First-principles data

O8SiTiZr2 [P-4m2] by DFT (r2SCAN) (remark: doubtful) => directionally averaged hole effective mass (harmonic mean) 1.277 m_0
barium tin oxide (BaSnO3) [Cmmm], with the lattice vectors of PbSnO3 by LAK => calculated smallest valence-to-conduction band gap at the same k-point 2.500 eV [expt.: unstrained BaSnO3 (cubic perovskite, Pm-3m): smallest direct gap = 3.5 eV (approximate)]
CaHfO6PbZr [F-43m] by DFT-PBE => atomic volume 14.3 Å3/atom
ordered BaZr0.5Ti0.5O3 [P4mm] by r2SCAN+rVV10 => calculated smallest valence-to-conduction band gap at the same k-point 2.912 eV
Cs3NbO8 [I-42m] by MACE-MPA-0 (machine-learned potential) => second-order elastic constant C44 11.38 GPa, polycrystalline Poisson's ratio ν (Hill average) 0.326, polycrystalline longitudinal sound velocity 3.338 km/s, isotropic aggregate VS 1.697 km/s, θD from the mean sound velocity 208.6 K
ordered Cd0.75Zn0.25Se [P3m1], (0001) plane strained biaxially by -1.5% by MACE-MPA-0 (machine-learned potential) => atomic volume 28.0 Å3/atom
LaYGeI2, sheet by DFT-PBE (remark: doubtful) => conduction band minimum below the vacuum level 4.33 eV
3R-cuprous aluminate, +1.6% biaxial (0001) strain at constant perpendicular cell length by rigid-ion Morse (force field) => strain energy per atom 5.974 meV/atom, average in-plane stress (σxx + σyy)/2 (tensile > 0) 5.864 GPa
CoCu2Ni [Pmmm] by MACE-MPA-0 (machine-learned potential) => formation energy 0.12 eV atom⁻¹
ordered Hf0.5Ti0.5GeSi [F222] by DFT-PBEsol => atomic volume 15.6 Å3/atom
rock-salt chromium mononitride [Fm-3m] by DFT-PBEsol (remark: not the ground state) => density of states within about 0.2 eV of the Fermi energy 1.159 states/eV per atom, mean magnitude of the group velocity on the Fermi surface 2.516 10⁵ m/s, spin polarisation of the electronic states near the Fermi level 55.36 %, G_VRH 99.92 GPa, Hill-averaged Young's modulus 260.4 GPa, second-order elastic constant C11 455.8 GPa [expt.: Young's modulus = 400 GPa (298 K); CrN (Fm-3m): C11 = 540 GPa (film, X-ray diffraction strain analysis of a polycrystalline coating)]
C4Hf6N3Nb [R3m], (11-20) plane strained biaxially by -2% by DFT-PBEsol => density of states within about 0.4 eV of the Fermi energy 0.211 states/eV per atom, strain energy per atom 17.41 meV/atom, average in-plane stress (σxx + σyy)/2 (tensile > 0) -12.26 GPa
C7Hf2Ta3V2 [R3m] by DFT-PBEsol => atomic volume 10.7 Å3/atom
TaSiCSn [P3m1] by DFT-PBE => formation energy 0.56 eV atom⁻¹
body-centered cubic tungsten by LDA+SOC => density of states within about 0.2 eV of the Fermi energy 0.446 states/eV per atom, mean magnitude of the group velocity on the Fermi surface 7.967 10⁵ m/s
Bi2GeSb2Te7 [P3m1] by rVV10 (remark: doubtful: the gap is so narrow that the bands may be inverted) => directionally averaged hole effective mass (harmonic mean) 0.072 m_0
FeNi3 [Pmmm], with the lattice vectors of PdNi3 by DFT-PBE => magnetic moment per atom 1.17 μB per atom [expt.: unstrained FeNi3 (Cu3Au type, Pm-3m): saturation moment per atom = 1.2 μB (ordered, approximate)]
AuAg2Sn [P3m1] by PET-OMat-S (machine-learned potential) => second-order elastic constant C11 78.74 GPa, second-order elastic constant C12 77.19 GPa, second-order elastic constant C13 61.73 GPa, second-order elastic constant C33 128.6 GPa, second-order elastic constant C44 7.39 GPa
C3GePb3Sn [Pm] by DFT-PBEsol => average first-shell bond length around the Pb site 2.337 Å
Cl6CsKSn [F-43m] by GW (G0W0@PBE) => calculated smallest valence-to-conduction band gap at the same k-point 5.124 eV
S6SnZn5 [P3m1] by DFT-PBE => formation energy -0.69 eV atom⁻¹
Ge3N4 [P31c] by DFT-PBEsol => electron band mass 0.24 m_0
Na2O9Si3V [R3] by DFT (r2SCAN) => magnetic moment per atom 0.07 μB per atom
calcium hexaboride (CaB6) [Pm-3m] by DFT-PBEsol => bulk elastic modulus 153 GPa [expt.: bulk modulus = 170 GPa (powder, synchrotron XRD in a diamond anvil cell at room temperature)]